Computed values

DFT (PBEsol) predicts that ordered Ge0.25Si0.75 (No. 156) (at 8 GPa) has a change in volume of -7.403 %.
SevenNet-0 (machine-learned potential) gives VCr7N8 (No. 156) (remark: doubtful) an elastic constant C44 of 143.8 GPa, a Poisson's ratio (Hill average) of 0.297, a longitudinal speed of sound in a polycrystal of 8.186 km/s, a transverse speed of sound in a polycrystal of 4.398 km/s and an elastic Debye temperature of 719.2 K.
DFT (PBE) gives TaVO5 (No. 31) ((010)-plane biaxial strain: +1.6%) a volume of 14 Å³ per atom. In the lab, unstrained TaVO5 (Pnma) shows a volume of 16.19 Å³/atom (diffraction).
HSE06+D3(BJ)-ATM predicts that ordered Hf0.25Zr0.75O2 (No. 115) has a computed smallest direct gap of 5.755 eV.
GW (G0W0 from PBE) predicts that ordered Mg0.5Zn0.5O (No. 115) ((001)-plane biaxial strain: -2%) has a computed band gap of 3.9 eV. Measurements on Mg0.5Zn0.5O (alloy) find a band gap of 4.5 eV (film, metastable solid solution).
DFT-LDA predicts that PbTiCl6 (No. 51) has a net moment of 0.0 μB per atom.
WC+SOC gives theta-TaN ((0001)-plane biaxial strain: -1.2%) a density of states at the Fermi level of 0.022 states/eV per atom.
DFT (PBE) gives TiFe3O6 (No. 146) an energy of formation of -1.7 eV per atom.
DFT (PBE) predicts that ordered Sn0.5Ge0.25Si0.25 (No. 25) (under uniaxial strain of -0.75% in the [100] direction) has a volume of 29 Å³ per atom.
r2SCAN+rVV10 gives Hf3Pb3C4Ge2 (No. 156) a density of states within about 0.4 eV of the Fermi level of 0.332 states/eV per atom.
HSE06@PBE gives ordered Cd0.5Zn0.5Se (No. 115) (under biaxial strain of +3% in the (001) plane, other dimensions fixed) a computed band gap of 1.5 eV. Experiment gives unstrained Cd0.5Zn0.5Se (alloy, F-43m) a band gap of 2.1 eV (experimental value quoted from Adachi's 2009 compilation).
PET-OMAD-S (machine-learned potential) gives NaSrTa2O6 (No. 65) ((001)-plane biaxial strain: -2%) a volume of 12 Å³ per atom.